Simulation summary

Crystal & Space group & Case & observed & Theory & Remark & Result \\
\hline
Ge3C & R3m & - & - & r2SCAN meta-GGA & doubtful & phonon resistivity ρ_ph perpendicular to c at T = 300 K 44.06 μΩ-cm; 300 K lattice-scattering resistivity along c 254.7 μΩ-cm; electron-phonon coupling parameter 0.219; electron mean free path (EMFP) at 300 K 13.67 nm \\
hexagonal close-packed Ti & - & - & resistivity 45.35 μΩ cm (α, hexagonal close-packed, single crystal, in the basal plane, 298 K), resistivity 48 μΩ cm (hexagonal, single crystal, along c, 298 K), electron–phonon coupling constant 0.38 (hcp) & DFT (PBEsol) & doubtful & phonon resistivity ρ_ph perpendicular to c at T = 300 K 58.32 μΩ-cm; 300 K lattice-scattering resistivity along c 53.98 μΩ-cm; electron-phonon coupling parameter 0.739; electron mean free path (EMFP) at 300 K 2.376 nm \\
TiCoAl & I4mm & -0.5% uniaxial strain along [001] & - & DFT (PBEsol) & - & phonon resistivity ρ_ph perpendicular to c at T = 300 K 44.55 μΩ-cm; 300 K lattice-scattering resistivity along c 33.03 μΩ-cm; electron-phonon coupling parameter 0.479; electron mean free path (EMFP) at 300 K 3.705 nm \\
SrPdAs & P63/mmc & - & - & DFT (PBEsol) & - & phonon resistivity ρ_ph perpendicular to c at T = 300 K 27.57 μΩ-cm; electron mean free path (EMFP) at 300 K 4.018 nm \\
WNb2Si2 & P4/mbm & - & - & r2SCAN meta-GGA & - & phonon resistivity ρ_ph perpendicular to c at T = 300 K 33.95 μΩ-cm; 300 K lattice-scattering resistivity along c 51.90 μΩ-cm; electron-phonon coupling parameter 0.573; electron mean free path (EMFP) at 300 K 3.981 nm \\
rutile-type RuO2 & - & - & resistivity 40 μΩ cm (298 K), resistivity 36 μΩ cm (along c, 295 K, AC four-probe) & r2SCAN meta-GGA & - & phonon resistivity ρ_ph perpendicular to c at T = 300 K 30.21 μΩ-cm; 300 K lattice-scattering resistivity along c 36.15 μΩ-cm; electron-phonon coupling parameter 0.626; electron mean free path (EMFP) at 300 K 5.485 nm \\
tetragonal HfMgAl2 & P4/mmm, No. 123 & - & - & r2SCAN meta-GGA & - & phonon resistivity ρ_ph perpendicular to c at T = 300 K 7.691 μΩ-cm; 300 K lattice-scattering resistivity along c 6.833 μΩ-cm; electron-phonon coupling parameter 0.175; electron mean free path (EMFP) at 300 K 22.16 nm \\
tetragonal SrRhSi6 & P4/mmm, No. 123 & - & - & r2SCAN meta-GGA & - & phonon resistivity ρ_ph perpendicular to c at T = 300 K 10.99 μΩ-cm; 300 K lattice-scattering resistivity along c 106.5 μΩ-cm; electron-phonon coupling parameter 0.294; electron mean free path (EMFP) at 300 K 16.70 nm \\
hexagonal Pd3Zn & P-6m2, No. 187 & - & - & DFT (PBEsol) & - & phonon resistivity ρ_ph perpendicular to c at T = 300 K 5.350 μΩ-cm; 300 K lattice-scattering resistivity along c 6.923 μΩ-cm; electron-phonon coupling parameter 0.155; electron mean free path (EMFP) at 300 K 18.24 nm \\
NbTiCN & P-6m2 & - & - & r2SCAN meta-GGA & - & phonon resistivity ρ_ph perpendicular to c at T = 300 K 43.65 μΩ-cm; 300 K lattice-scattering resistivity along c 67.28 μΩ-cm; electron-phonon coupling parameter 0.606; electron mean free path (EMFP) at 300 K 3.100 nm \\
hexagonal Hf4AsGeN2 & P-6m2, No. 187 & in the unit cell of Hf4AuGeN2 & - & DFT (PBEsol) & - & phonon resistivity ρ_ph perpendicular to c at T = 300 K 17.67 μΩ-cm; 300 K lattice-scattering resistivity along c 42.05 μΩ-cm; electron-phonon coupling parameter 0.442; electron mean free path (EMFP) at 300 K 7.078 nm \\
tetragonal VAgZn2 & P4/mmm, No. 123 & in the unit cell of VAgAl2 & - & r2SCAN meta-GGA & - & phonon resistivity ρ_ph perpendicular to c at T = 300 K 23.01 μΩ-cm; 300 K lattice-scattering resistivity along c 31.25 μΩ-cm; electron-phonon coupling parameter 0.445; electron mean free path (EMFP) at 300 K 5.318 nm \\
W & Im-3m & +0.5% uniaxial strain along [111] & unstrained W (Im-3m): resistivity 5.5 μΩ cm (293 K), electron–phonon coupling constant 0.28 (by McMillan's formula); unstrained W (bcc, Im-3m): resistivity 5.65 μΩ cm (300 K) & DFT (PBEsol) & - & phonon resistivity ρ_ph perpendicular to c at T = 300 K 5.132 μΩ-cm; 300 K lattice-scattering resistivity along c 5.163 μΩ-cm; electron-phonon coupling parameter 0.300; electron mean free path (EMFP) at 300 K 17.25 nm \\
CaPd2SiAs & I4mm & - & - & r2SCAN meta-GGA & - & phonon resistivity ρ_ph perpendicular to c at T = 300 K 45.65 μΩ-cm; 300 K lattice-scattering resistivity along c 17.45 μΩ-cm; electron-phonon coupling parameter 0.530; electron mean free path (EMFP) at 300 K 5.582 nm \\
MoN & R3m & - & - & DFT (PBEsol) & - & phonon resistivity ρ_ph perpendicular to c at T = 300 K 13.41 μΩ-cm; 300 K lattice-scattering resistivity along c 108.7 μΩ-cm; electron-phonon coupling parameter 0.787; electron mean free path (EMFP) at 300 K 3.951 nm \\
tetragonal Ta3In & P4/mmm, No. 123 & +2.4% uniaxial deformation along [001], cell otherwise fixed & - & DFT (PBEsol) & - & phonon resistivity ρ_ph perpendicular to c at T = 300 K 22.26 μΩ-cm; 300 K lattice-scattering resistivity along c 58.10 μΩ-cm; electron-phonon coupling parameter 0.325; electron mean free path (EMFP) at 300 K 6.440 nm \\